DFT results

## ordered Hf₀.₂₅Zr₀.₂₅Ti₀.₅O₂ in C2/m, No. 12
r2SCAN results
orientationally averaged effective hole mass (harmonic average): 1.960 m_e

## ordered Mg₀.₅Zn₀.₅Si₀.₅Ge₀.₅O₃ in R3, No. 146
PBE results
remark: doubtful
orientationally averaged effective hole mass (harmonic average): 2.648 m_e

## ordered Hf₀.₅Zr₀.₂₅Ti₀.₂₅O₂ in P-42m, No. 111, biaxially strained by -4.5% in the (001) plane, cell otherwise fixed
PBE results
remark: doubtful
orientationally averaged effective hole mass (harmonic average): 3.402 m_e
elastic strain energy: 84.59 meV/atom

## ordered SnGe₀.₅Si₁.₅N₄ in Pm, No. 6, uniaxial strain ∥ [001]: -1.2%
PBE results
remark: doubtful
orientationally averaged effective hole mass (harmonic average): 1.674 m_e

## Tl₂BiAsSnS₆ in P3, No. 143, at the lattice parameters of K₂BiAsSnS₆
LDA results
orientationally averaged effective hole mass (harmonic average): 0.891 m_e

## LaScBr4Cl2 in Pm, -0.75% uniaxial strain along [001]
LDA results
remark: doubtful: the cell may not be fully relaxed
orientationally averaged effective hole mass (harmonic average): 2.583 m_e

## Mg₂ZnO₃ in P-3m1, No. 164, uniaxial strain ∥ [1-100]: +1.6%
GLLB-SC results
orientationally averaged effective hole mass (harmonic average): 1.289 m_e

## GaAlP2 in P3m1
PBE+D3(BJ) results
orientationally averaged effective hole mass (harmonic average): 0.330 m_e

## ceria (CeO2) in Fm-3m
LDA results
orientationally averaged effective hole mass (harmonic average): 1.312 m_e
VRH shear modulus G: 87.27 GPa
isotropic Young's modulus in the Voigt–Reuss–Hill (VRH) scheme: 229.4 GPa
elastic constant C11: 375.0 GPa
elastic constant C12: 121.5 GPa
experimental value: shear modulus 82.7 GPa (cubic fluorite, ceramic, ultrasonic shear sound speed and XRD density), Young's modulus 200 GPa (ceramic, 297 K), C11 403 GPa (Brillouin scattering), C12 105 GPa (Brillouin scattering)

## ordered Sn₃Mg₀.₅Zn₀.₅O₄, freestanding sheet, biaxially strained in plane by +2%
PBEsol results
remark: doubtful
orientationally averaged effective hole mass (harmonic average): 6.138 m_e

## ZnGeCl₆ in R-3, No. 148
PBEsol+D3 results
orientationally averaged effective hole mass (harmonic average): 0.887 m_e

## B3P2As in I-4m2, +1% uniaxial strain along [100], other dimensions held
GFN1-xTB (tight binding) results
orientationally averaged effective hole mass (harmonic average): 0.221 m_e
elastic strain energy: 1.335 meV/atom
longitudinal stress in uniaxial tension (+) or compression (−): 3.420 GPa